Computed values

r²SCAN+SOC run on cubic CoMn₂Te₄ [Fd-3m, #227] finished: spin contribution to the magnetization = 0.34 T
r²SCAN+SOC run on cubic ZrNi₄Rh [F-43m, #216] finished: spin contribution to the magnetization = 0.29 T
r²SCAN+SOC run on cubic Fr₃CrF₆ [Fm-3m, #225] finished: spin contribution to the magnetization = 0.16 T
r²SCAN+SOC run on rhombohedral Cs₂LiTi₃F₁₂ [R-3m, #166] finished: spin contribution to the magnetization = 0.12 T
r²SCAN+SOC run on tetragonal Ti₄Mn₃Co [P4/mmm, #123] finished: spin contribution to the magnetization = 0.18 T
r²SCAN+SOC run on Ni7Pt [Fm-3m] finished: spin contribution to the magnetization = 0.71 T
r²SCAN+SOC run on cubic NiMn₅S₈ [F-43m, #216] finished: spin contribution to the magnetization = 0.42 T
r²SCAN+SOC run on cubic Hf₃Co₆Al₂ [Im-3m, #229] finished: spin contribution to the magnetization = 0.33 T
r²SCAN+SOC run on NbWFe4 [F-43m] finished: spin contribution to the magnetization = 1.42 T
r²SCAN+SOC run on cubic VCoRuSn [F-43m, #216] finished: spin contribution to the magnetization = 0.41 T
r²SCAN+SOC run on rhombohedral FeGa [R-3m, #166] finished: spin contribution to the magnetization = 1.04 T
r²SCAN+SOC run on cubic Y₁₂Fe₆Sb [Im-3, #204] finished: spin contribution to the magnetization = 0.22 T
r²SCAN+SOC run on cubic Co₇Ni [Fm-3m, #225] finished: spin contribution to the magnetization = 1.85 T
r²SCAN+SOC run on Fr2RbRuF6 [Fm-3m] finished: spin contribution to the magnetization = 0.06 T
r²SCAN+SOC run on cubic CoPt₆Cu [Fm-3m, #225] finished: spin contribution to the magnetization = 0.32 T [measured: CoPt6Cu (alloy, Pm-3m): saturation moment per atom = 0.35 μB (5 K, SQUID magnetization at 5 T)]
r²SCAN+SOC run on cubic TiFe₄Pt [F-43m, #216] finished: spin contribution to the magnetization = 1.38 T